DFT results

We ran r²SCAN+U on Ca2CrReO6 (P21/c) and found that its bulk modulus is 188 GPa.

When hexagonal NbAs (P6₃/mmc) is calculated with r²SCAN, the bulk modulus is 166 GPa. When NbAs (tetragonal, I41md) is measured, the bulk modulus is 180 GPa (high-pressure XRD).

We ran r²SCAN on orthorhombic Cu₂Si (Cmcm) and found that its bulk modulus is 153 GPa.

When monoclinic BiMnS₂Br (C2/m) is calculated with r²SCAN, the bulk modulus is 42 GPa.

We ran r²SCAN+rVV10 on Sr3Y3MgS8 (R-3m) and found that its bulk modulus is 67 GPa.

We ran r²SCAN on rhombohedral Sc₂SnC (R3̄m) and found that its bulk modulus is 100 GPa.

We ran r²SCAN on monoclinic YbNbO₄ (C2/c) and found that its bulk modulus is 157 GPa.

When cubic Ni₂₁Zn₂B₆ (Fm3̄m) is calculated with r²SCAN, the bulk modulus is 236 GPa.

When monoclinic Ca₈NiZn₂ (C2/m) is calculated with r²SCAN, the bulk modulus is 22 GPa.

When Rh3In2Ga (Cmmm) is calculated with r²SCAN, the bulk modulus is 181 GPa.

When trigonal BiCoRuO₆ (P312) is calculated with r²SCAN+U, the bulk modulus is 135 GPa.

We ran r²SCAN+U on trigonal CaMgVF₆ (P3̄1c) and found that its bulk modulus is 81 GPa.

When tetragonal NbNi₂ (I4/mmm) is calculated with r²SCAN, the bulk modulus is 218 GPa.

We ran r²SCAN on Cs3(B12H12)Br (R-3m) and found that its bulk modulus is 15 GPa.

When triclinic K₄Ni(N₃)₆·2H₂O (P1̄) is calculated with r²SCAN, the bulk modulus is 24 GPa.

When monoclinic La₆Ir₃Au (P2₁/m) is calculated with r²SCAN, the bulk modulus is 53 GPa.

When monoclinic MgFeGa₄O₈ (Cm) is calculated with r²SCAN+U, the bulk modulus is 189 GPa.

We ran r²SCAN+rVV10 on monoclinic C₁₄H₁₃NO₄ (Pc) and found that its bulk modulus is 14 GPa.

When LaYZn2Ga2 (P-3m1) is calculated with r²SCAN, the bulk modulus is 74 GPa.

We ran r²SCAN+U on orthorhombic NaV₃(PO₄)₃ (Ima2) and found that its bulk modulus is 103 GPa.

We ran r²SCAN+rVV10 on orthorhombic Ba₂MgP₂ (Ibam) and found that its bulk modulus is 45 GPa.

When La2AsP (P4/mmm) is calculated with r²SCAN+rVV10, the bulk modulus is 75 GPa.

When monoclinic Sc₂MnFeGe₂C (Cm) is calculated with r²SCAN, the bulk modulus is 111 GPa.

We ran r²SCAN on tetragonal Ca₅Ge₃O (I4/mcm) and found that its bulk modulus is 42 GPa.